Computed values

Task: estimate the DFT-r2SCAN result for cubic KLaSnRuO₆ (F4̄3m, No. 216).
Answer: magnetic moment 0.20 μB per atom

Q: What does DFT-PBEsol give for tetragonal tin zinc sulfide SnZnS₂ (P4/mmm, No. 123)?
A: The density of states within about 0.4 eV of the Fermi level is 0.299 states/eV per atom.

Q: What does PBE+D3(BJ) give for orthorhombic AgCuAs₂S₂ (Pmn2₁, No. 31)?
A: The volume is 21.1 Å³ per atom.

Task: estimate the PET-OMat-S (machine-learned potential) result for tetragonal hafnium titanium nitride HfTiN₂ (P4/mmm, No. 123) (+1.6% uniaxial strain along [110]) (remark: without LO-TO splitting).
Answer: highest zone-center phonon 547 cm⁻¹

Task: estimate the DFT-PBE result for tetragonal barium strontium hafnium oxide BaSrHf₂O₆ (P4/mmm, No. 123) (+2% biaxial strain in the (001) plane).
Answer: strain normal to the (001) plane -0.887 %

Q: What does DFT-r2SCAN give for anti-La2O3-type Mg₃Sb₂?
A: The bulk modulus is 46 GPa.
In experiments on Mg3Sb2 (P-3m1), the bulk modulus is 36.4 GPa (resonant ultrasound spectroscopy).

Q: What does CHGNet 0.3.0 (machine-learned potential) give for a 2D slab of tantalum tin selenide TaSnSe₄ (+1.5% uniaxial strain along a shortest lattice vector)?
A: The energy relative to the unstrained cell is 0.478 meV/atom and the uniaxial stress, positive in tension is 0.284 N/m.

Task: estimate the DFT-PBE result for rhombohedral AgBiSe2 (R-3m) (+1.6% biaxial strain in the (10-10) plane, other dimensions held).
Answer: energy relative to the unstrained cell 4.140 meV/atom and mean in-plane stress, positive in tension 1.769 GPa